Computed values

Mg2SnO4 (No. 12) by DFT (LDA) => volume 11.2 Å³ per atom
SiGe4C3 (No. 121), biaxially strained by +1.5% in the (100) plane by SCAN+rVV10 => volume 14.3 Å³ per atom
NbCu2Co (No. 123) by DFT-r2SCAN => volume 12.8 Å³ per atom
WAu3Ni (No. 15) by DFT-r2SCAN => volume 15.7 Å³ per atom
inverse perovskite Ti3InN by DFT-r2SCAN => volume 14.7 Å³ per atom
CdTi2C (No. 166) by PET-OMat-S (machine-learned potential) => volume 15.2 Å³ per atom
anatase TiO2 (No. 141), uniaxial strain ∥ [100]: -1.5% by DFT-HSE06 => volume 11.3 Å³ per atom [measured: unstrained TiO2 (I41/amd): volume = 12.01 Å³/atom (diffraction)]
ScCu4Cd (No. 216) by DFT (LDA) => volume 13.5 Å³ per atom
BaSrAg2Au2Sn2Se8 (No. 3), biaxially strained by -1% in the (001) plane by PET-MAD-S 1.6 (machine-learned potential) => volume 28.0 Å³ per atom
CaAuAs (No. 187), uniaxial strain ∥ [1-100]: +2.4% by DFT-r2SCAN => volume 23.0 Å³ per atom
K2O (No. 136) by MACE-MPA-0 (machine-learned potential) => volume 27.0 Å³ per atom [measured: K2O (Fm-3m): volume = 22.22 Å³/atom (diffraction)]
Cs5CoSeO2 (P4/mmm) by DFT-r2SCAN => volume 36.5 Å³ per atom
WSiC2 (No. 186) by DFT-PBEsol => volume 11.5 Å³ per atom
TiRu4Ge3 (No. 139) by DFT-HSE06 => volume 13.5 Å³ per atom
LiCdInTe2Se (No. 1), P1 ordering, 56% unlike pairs by PET-OMAD-S (machine-learned potential) => volume 30.6 Å³ per atom
CuAl2-type Mo2B, biaxially strained by +0.5% in the (001) plane by DFT-r2SCAN => volume 12.3 Å³ per atom [measured: unstrained Mo2B (I4/mcm): volume = 12.15 Å³/atom (diffraction)]
In5N2As2Sb (No. 160), uniaxial strain ∥ [0001]: -1% by DFT-r2SCAN => volume 24.0 Å³ per atom
Mn3Ge (No. 194) by DFT-r2SCAN (remark: doubtful) => volume 14.2 Å³ per atom
GeBi2Te4 (No. 166), uniaxial strain ∥ [11-20]: -1.2% by rVV10 => volume 33.8 Å³ per atom [measured: unstrained GeBi2Te4 (R-3m): volume = 29.61 Å³/atom (diffraction)]
gamma′-Co4N by SevenNet-l3i5 (machine-learned potential) => volume 10.3 Å³ per atom
C32H34N2O2S2 (P-1) by rVV10 (remark: doubtful: the cell isn't fully relaxed) => volume 8.9 Å³ per atom [measured: volume = 9.44 Å³/atom (173 K, diffraction)]
Pd4Mg3Al (No. 123), P4/mmm ordering, 33% unlike pairs by SevenNet-0 (machine-learned potential) => volume 15.8 Å³ per atom
Sc2BiSbSe6 (No. 8) by HSE06+D3 => volume 26.0 Å³ per atom
Ba3MgTa2O9 (No. 164) by HISS => volume 13.5 Å³ per atom [measured: volume = 13.65 Å³/atom (diffraction)]
BaSrZr2O6 (No. 44), uniaxial strain ∥ [100]: -1% by DFT-PBEsol => volume 14.1 Å³ per atom
MgSc2Rh (No. 123) by DFT-r2SCAN => volume 20.0 Å³ per atom
NbV3Mo2Si2 (No. 25), uniaxial strain ∥ [010]: +0.5% by MACE-MPA-0 (machine-learned potential) => volume 14.4 Å³ per atom
Mn4Ni5 (No. 87) by DFT-PBEsol => volume 10.4 Å³ per atom
B4P3Bi (Amm2) by DFT (LDA) => volume 13.2 Å³ per atom
HfMn3Zn8 (No. 156) by DFT-PBEsol => volume 14.0 Å³ per atom
Mg2Cd3InCu2 (C222) by DFT-r2SCAN => volume 18.3 Å³ per atom
Mo4Co2NiPt (No. 25) by DFT-PBEsol => volume 13.2 Å³ per atom